Computed values

According to DFT-PBEsol, orthorhombic RuIrO$_4$ (No. 65) (-1.5% biaxial strain in the (100) plane, {110} in the parent tetragonal cell) has a lattice constant a of 6.232 Å, a lattice constant b of 6.381 Å and a lattice constant c of 3.087 Å. At the DFT-PBEsol level, trigonal SnSi$_2$Ge$_3$ (No. 156) shows a lattice constant a of 4.054 Å, a lattice constant c of 9.983 Å, a density of 4.591 g/cm³, a mean distance to the nearest neighbour of 2.452 Å and a shortest distance between two atoms other than H of 2.391 Å. At the DFT-PBEsol level, Zr substituting for Ta in Li2TaNbO6 (R3) (1 in 4) shows a lattice constant a of 5.153 Å, a lattice constant c of 13.88 Å, a mean distance from the doped site to its 6 nearest neighbours of 2.081 Å and a change in volume per atom of 1.215 %. At the DFT-PBEsol level, GdZn (Pm-3m) shows a lattice constant a of 3.537 Å, a density of 8.355 g/cm³, a mean distance to the nearest neighbour of 3.063 Å and a shortest distance between two atoms of 3.063 Å. In experiments on it, a = 3.618 Å (diffraction) and the density is 7.923 g/cm³ (CsCl type, powder, 302 K, X-ray diffraction). At the PBE+D3(BJ) level, a Sb$_{\mathrm{Sn}}$ center in 2H-SnS$_2$ (1 in every 9 substituted) shows a lattice constant a of 3.669 Å, a lattice constant c of 5.777 Å, a mean distance from the doped site to its 6 nearest neighbours of 2.630 Å and a change in volume per atom of 0.124 %. At the DFT-PBE level, LiScS2 (R-3m) shows a lattice constant a of 3.695 Å and a lattice constant c of 18.26 Å. Experimentally, LiScS2 (R-3m) has a = 3.687, c = 18.318 Å (α-NaFeO2 type). At the DFT-PBEsol level, Sr substituting for Y in YCuZnP2 (P3m1) (1 in 6) shows a lattice constant a of 3.929 Å, a lattice constant c of 6.524 Å, a mean distance from the doped site to its 12 nearest neighbours of 3.099 Å and a change in volume per atom of 1.516 %. At the DFT-PBEsol level, orthorhombic Ti$_2$MoSi$_6$ (No. 21) shows a lattice constant a of 4.667 Å, a lattice constant b of 8.088 Å, a lattice constant c of 6.474 Å, a density of 4.895 g/cm³, a mean distance to the nearest neighbour of 2.533 Å and a shortest distance between two atoms of 2.523 Å.